Calculated properties

- Ga2AlB2P5 (R3m), (11-20) slab, t_film = 3.6 Å: GGA-PBE theoretical smallest direct gap 1.471 eV
- SrZn2N2 (P-3m1), (11-20) surface, 5.4 Å film: GGA-PBE (remark: doubtful: the gap is so narrow that the bands may be crossed or inverted) theoretical smallest direct gap 0.154 eV; vs measured: bulk SrZn2N2 (P-3m1): band gap 1.6 eV (powder)
- InN: HSE06+D3(BJ) theoretical smallest direct gap 0.750 eV; vs measured: band gap 0.7 eV (photoluminescence)
- Cu3In2AlO6, (100) film, about 14 Å thick (on the ordered crystal's own axes): HSE theoretical smallest direct gap 1.558 eV
- 12R-PbI2, 2D slab, 2 monolayers: LAK theoretical smallest direct gap 3.036 eV; vs measured: PbI2 (P63mc): optical gap 2.58 eV (nanostructure, 3 layers, 3 nm, 4 K, exciton photoluminescence peak wavelength)
- HgS, (110)-oriented film, ~12 Å thick: GGA-PBEsol theoretical smallest direct gap 0.385 eV
- GaAl2As2Sb (P3m1), (11-20) slab, t_film = 6.2 Å: HSE theoretical smallest direct gap 0.797 eV
- Cu2InGaO4 (P-3m1), (11-20) surface, 7.8 Å film: GGA-PBEsol theoretical smallest direct gap 0.320 eV
- Ta2O5 (Cmmm), (0 1 0) slab, t_film = 19.7 Å: r²SCAN theoretical smallest direct gap 2.278 eV; vs measured: bulk Ta2O5 (Amm2): band gap 4.0 eV (powder, diffuse reflectance)
- CdCl2 (P-4m2), 2D slab, 1 layer thick: LDA theoretical smallest direct gap 3.741 eV; vs measured: bulk CdCl2 (R-3m): band gap 6.4 eV (single crystal, near-normal-incidence reflectance)
- Cd2ZnS2Se (I-4m2), (100) surface, 4.1 Å film: HSE06@PBE theoretical smallest direct gap 2.868 eV
- BaHfTe3 (Pnma): GGA-PBEsol theoretical smallest direct gap 0.181 eV
- marcasite-type RuAs2, (0 1 0) slab, t_film = 9.3 Å: HSE (remark: doubtful: the step to a band edge, which was taken from another method's bands, may not hold here) theoretical smallest direct gap 0.910 eV
- 2H-Si, (10-10) slab, 6.7 Å slab, dangling bonds saturated with H: PBE0@PBE (remark: doubtful: differences from other cells or methods may come from unequal k-meshes, smearings or other settings) theoretical smallest direct gap 2.449 eV; vs measured: bulk Si (diamond, Fd-3m): smallest direct gap 3.4 eV (approximate)
- V2O5, (010)-oriented film, ~12 Å thick: HSE theoretical smallest direct gap 3.069 eV
- GaSe (P-6m2), 2D slab, 2 monolayers: HSE06@PBE theoretical smallest direct gap 2.255 eV; vs measured: bulk GaSe (ε, P-6m2): smallest direct gap 2.03 eV (single crystal, 300 K, from excitonic lineshape fit to absorption edge, E perpendicular to c, optical absorption)
- ordered Sn0.25Si0.25Ge0.5 (I-42d), (1 1 0) slab, 4.2 Å slab, dangling bonds saturated with H: GLLB-SC theoretical smallest direct gap 2.865 eV
- aragonite-type SrCO3, (0 0 1) slab, t_film = 4.2 Å: LAK theoretical smallest direct gap 4.383 eV
- ordered Sn0.5Ge0.5Te (P4/mmm), (1 1 0) slab, t_film = 12.2 Å: HSE theoretical smallest direct gap 0.847 eV
- SrCdSnH2 (P3m1), (11-20) surface, 11.9 Å film: RPBE theoretical smallest direct gap 0.705 eV
- CdS, (110)-oriented film, ~10 Å thick: HSE06@PBE theoretical smallest direct gap 2.493 eV
- KAgSiO3 (C2/c), (0 0 1) slab, t_film = 10.0 Å: PBE0@PBE theoretical smallest direct gap 4.484 eV
- BiSb3Se4Te2 (Pm), sheet, 1 layer: SCAN theoretical smallest direct gap 1.143 eV
- WSeTe (R3m): PBE+D3(BJ) theoretical smallest direct gap 1.490 eV
- BaClBr (P4/nmm), (100) surface, 4.9 Å film: rev-vdW-DF2 theoretical smallest direct gap 5.093 eV
- cubic KBH4 (F-43m): LDA theoretical smallest direct gap 5.740 eV
- GaAl3P3As (R3m), (11-20) surface, 3.9 Å film: HSE theoretical smallest direct gap 2.989 eV
- GaSb, (1 1 0) slab, t_film = 11.0 Å: LDA theoretical smallest direct gap 0.532 eV; vs measured: bulk GaSb (sphalerite, F-43m): band gap 0.7 eV
- LiGaS2 (R3m), (11-20) slab, t_film = 7.2 Å: HSE06@PBE theoretical smallest direct gap 4.158 eV; vs measured: LiGaS2 (Pna21): optical gap 4.02 eV (at 80 K, from a Tauc plot of absorption, on a single crystal)
- Bi3SbTe6 (Cm): r2SCAN+D4 theoretical smallest direct gap 0.581 eV
- α-quartz SiO2, (0001) slab, t_film = 5.5 Å: WC theoretical smallest direct gap 3.549 eV; vs measured: bulk SiO2 (P42/mnm): optical gap 8.75 eV (single crystal, 290 K, optical absorption threshold)
- ordered In0.5Ga0.5N (Cm), (0 1 0) slab, t_film = 6.7 Å: SCAN theoretical smallest direct gap 1.153 eV; vs measured: In0.5Ga0.5N (alloy, wurtzite, P63mc): band gap 1.75 eV (film, 295 K, optical absorption)